Formula & Space group & Case & Theory & Remark & Result & experiment \\
\hline
ordered Zr$_{0.75}$Ti$_{0.25}$Se$_{2}$ & Cmmm, no. 65 & -1.5% uniaxial strain parallel to [010] & PBEsol & - & calculated band gap E$_{g}$ 0.00 eV & - \\
sodium indium iodide (NaIn$_{4}$I$_{5}$) & R$\bar{3}$m, no. 166 & +3.6% equibiaxial strain in (0001), other strain components zero & HSE06 & - & calculated band gap E$_{g}$ 2.31 eV & - \\
Zr2Hf2S7Se & Cm & at 2 GPa & PBEsol & doubtful: the gap is so narrow that the bands may be crossed or inverted & calculated band gap E$_{g}$ 0.11 eV & - \\
copper indium telluride (CuInTe$_{2}$) & Pmn2$_{1}$, no. 31 & (001) biaxial strain, ε = -1.5% & r2SCAN & - & lattice parameter a 4.359 angstrom; lattice parameter b 8.738 angstrom; c-axis length 6.321 angstrom; ρ 5.980 g cm⁻³; nearest-neighbor distance averaged over all atoms 2.622 angstrom; shortest bond length from Cu to its first coordination sphere 2.564 angstrom & unstrained CuInTe2 (chalcopyrite, I-42d): density = 6.1 g/cm³ \\
In$_{2}$ZnGeO$_{6}$ & P$\bar{3}$m1, no. 164 & - & r2SCAN+D3(BJ) & - & volume per atom 12.4 Å^3/atom & - \\
BaZrPb2O6 & P4mm & - & r2SCAN & - & volume per atom 15.2 Å^3/atom & - \\
C15 Pt$_{2}$Yb & - & - & r2SCAN-L & - & volume per atom 18.5 Å^3/atom & volume = 17.90 Å³/atom (diffraction) \\
InS & Pnnm & +3% shear strain between [010] and [001] & BLYP & - & hole effective mass m$_{h}$* harmonically averaged over directions 0.563 mₑ & - \\
Be$_{4}$CdS$_{3}$Te$_{2}$ & Imm2, no. 44 & shear strain of +1.12% between the [001] and [100] directions & M06-SX & - & calculated E$_{g}$ (direct) 2.206 eV & - \\
calcium magnesium palladium silicide (CaMgPd$_{2}$Si$_{2}$) & P$\bar{3}$m1, no. 164 & +1% uniaxial strain parallel to [11$\bar{2}$0] & optB88-vdW & - & mean density of states in a window of roughly ±0.2 eV centred on E$_{F}$ 0.415 states/eV per atom & - \\
hafnium tin selenide (HfSn$_{4}$Se$_{10}$) & P$\bar{3}$m1, no. 164 & (0001) biaxial strain, ε = +0.5% & LDA & - & conduction-band effective mass 0.39 mₑ & - \\
Ga$_{2}$MgSe$_{2}$S$_{2}$ & C2, no. 5 & same cell size and shape as MgAl$_{2}$Se$_{2}$S$_{2}$ & HSE06 & - & conduction-band effective mass 0.20 mₑ & - \\
Hf2PdAs4 & P-4m2 & +2.25% shear strain between [110] and [001] & PET-OMAD-S (machine-learned potential) & - & E$_{strain}$ 1.759 meV/atom; shear stress 1.373 GPa & - \\
VLaNO & P4/mmm, no. 123 & - & r2SCAN & - & maximum atom-resolved spin moment 2.504 μ_B & - \\
ordered RhIn$_{0.2}$Al$_{0.8}$ & P4/mmm, no. 123 & - & r2SCAN & - & mean density of states in a window of roughly ±0.2 eV centred on E$_{F}$ 0.263 states/eV per atom & - \\
tantalum nitride (Ta$_{3}$N$_{5}$) & Cmcm, no. 63 & shear strain of +4.5% between the [001] and [010] directions & HSE06 & - & calculated band gap E$_{g}$ 2.21 eV & - \\
CsCl-type PuSe & - & - & HSE06 & - & mean density of states in a window of roughly ±0.2 eV centred on E$_{F}$ 0.424 states/eV per atom; spin polarisation of the electronic states near the Fermi level 100 %; maximum atom-resolved spin moment 5.472 μ_B & - \\
LiGeBiTe$_{3}$ & P3m1, no. 156 & - & MACE-MPA-0 (machine-learned potential) & - & volume per atom 29.4 Å^3/atom & - \\
RuLiCs$_{2}$C$_{6}$N$_{6}$ & Fm$\bar{3}$m, no. 225 & - & PBEsol+SOC & - & total magnetic moment per atom 0.06 Bohr magnetons per atom & - \\
platinum palladium silicide (Pt$_{6}$Pd$_{5}$Si) & Cmmm, no. 65 & - & PBEsol & - & volume per atom 14.5 Å^3/atom & - \\
ordered GeSe$_{0.25}$Te$_{0.75}$ & Cm, no. 8 & (001) biaxial strain, ε = -2.4% & r2SCAN & - & E$_{strain}$ 5.605 meV/atom; mean in-plane stress σ$_{∥}$ (positive = tensile) -1.278 GPa & - \\
Fe-Ir-Ga compound FeIr$_{3}$Ga$_{4}$ & Im$\bar{3}$m, no. 229 & - & r2SCAN & - & formation energy from the elements -0.31 eV atom⁻¹ & - \\
Nb3Co3GeSi2 & P-6 & - & PET-OMat-S (machine-learned potential) & - & formation energy from the elements -0.55 eV atom⁻¹ & - \\
Mg-Ag-Ga compound Mg$_{6}$Ag$_{2}$Ga & P$\bar{3}$m1, no. 164 & - & PBEsol & - & mean density of states in a window of roughly ±0.2 eV centred on E$_{F}$ 0.294 states/eV per atom & - \\